Simulation summary

When NiCu4 (C2/m) ((001) in-plane biaxial strain of -3%) is calculated with GGA-PBE, the density of states N(E) averaged over approximately E_F ± 0.2 eV is 0.457 states/eV per atom, the strain energy per atom is 14.68 meV per atom and the mean in-plane stress (negative in compression) is -6.914 GPa. We ran r²SCAN on MgZn4O5 (Imm2) (-1.2% uniaxial strain along [010]) and found that its cell parameter a is 3.226 Å, its b is 15.93 Å, its length of lattice vector c is 4.596 Å, its density ρ is 5.144 g/cc, its avg. NN distance r_NN is 1.967 Å and its shortest O nearest-neighbour distance is 1.956 Å. We ran GGA-PBE on AgCNS (P6_3mc) and found that its computed E_g (direct) is 2.224 eV. When zinc oxide (P4_2/mnm) (P = 6 GPa) is calculated with SevenNet-l3i5 (machine-learned potential), the lowest zone-center optical phonon frequency (negative if imaginary) is 28.16 cm-1. When zinc-blende ZnS (F-43m) is calculated with LDA, the compression modulus is 83 GPa. Experimentally, ZnS (F-43m) has a bulk modulus of 76.6 GPa (β). When 2H-tin disulfide ((0001) in-plane biaxial strain of +2%) is calculated with GW (G0W0@PBE), the computed band-gap energy is 1.8 eV. In experiments on unstrained SnS2 (hexagonal, P-3m1), the band gap is 2.3 eV. When an atomically thin sheet of SnCuO2 (+1.2% in-plane uniaxial strain perpendicular to the shortest lattice vector) is calculated with GGA-PBE, the computed band-gap energy is 0.0 eV. We ran LDA on TiGe2O6 (C222) and found that its V/N is 17 A^3/atom. We ran MACE-MPA-0 (machine-learned potential) on Ti2CN (Pmmn) (uniaxially strained by +1.6% along [100], zero transverse strain) and found that its strain energy per atom is 4.289 meV per atom and its stress along the uniaxial loading direction (positive for tension) is 8.612 GPa. We ran r²SCAN on Cu2NiSe3 (P-6m2) (P = 4.5 GPa) and found that its density of states N(E) averaged over approximately E_F ± 0.4 eV is 0.556 states/eV per atom, its spin polarization near the Fermi level is -32.87 % and its maximum local spin moment is 0.686 μB. We ran r²SCAN on Be3CuO4 (Amm2) and found that its computed band-gap energy is 0.0 eV. When Sn2CSi (P2_1/m) is calculated with MACE-MPA-0 (machine-learned potential) (remark: without LO-TO splitting), the top zone-centre optical mode is 590 cm-1. When AsTe (P63/mmc) (started as NiAs type) is calculated with GGA-PBEsol, the computed band-gap energy is 0.0 eV. We ran optB88-vdW on Au3Cd (Pm-3m) and found that its E_form is -0.1 eV/atom. When Sr4In2PN (Amm2) is calculated with r²SCAN, the E_form is -0.7 eV/atom. When CoPt2Cu (R-3m) is calculated with GGA-PBEsol, the V/N is 13 A^3/atom. We ran r²SCAN on B-tantalum pentoxide (C2/c) ((001) in-plane biaxial strain of +1.2%) (remark: doubtful) and found that its electron band mass is 2.11 m0. We ran GGA-PBE on Mn3Sn (P6_3/mmc) (nonmagnetic calculation) and found that its V/N is 13 A^3/atom. Experiment gives Mn3Sn (P63/mmc) a volume of 15.77 Å³/atom (diffraction). When B2 MgLu (Pm-3m) is calculated with MACE-MPA-0 (machine-learned potential), the isotropic aggregate V_P is 3.502 km/s, the aggregate shear-wave velocity V_S is 1.915 km/s and the Debye temperature from elastic constants is 214.6 K. When ZnSn2PbO4 (I4mm) is calculated with GGA-PBEsol, the electron band mass is 0.46 m0. When Pb2GeSe3 (P-3m1) ((10-10) in-plane biaxial strain of +1%) is calculated with GGA-PBEsol, the V/N is 26 A^3/atom. When α2-trititanium aluminide is calculated with LDA, the V/N is 16 A^3/atom. Measurements on it find a volume of 16.72 Å³/atom (300 K, diffraction). We ran r²SCAN on Ta2NbVO10 (Pm) (+2% uniaxial deformation along [100]) and found that its cell parameter a is 4.001 Å, its b is 3.774 Å, its length of lattice vector c is 12.63 Å, its density ρ is 5.796 g/cc, its avg. NN distance r_NN is 1.825 Å and its shortest V nearest-neighbour distance is 1.598 Å. When 4H-copper is calculated with vdW-DF2 (remark: without LO-TO splitting), the top zone-centre optical mode is 204 cm-1.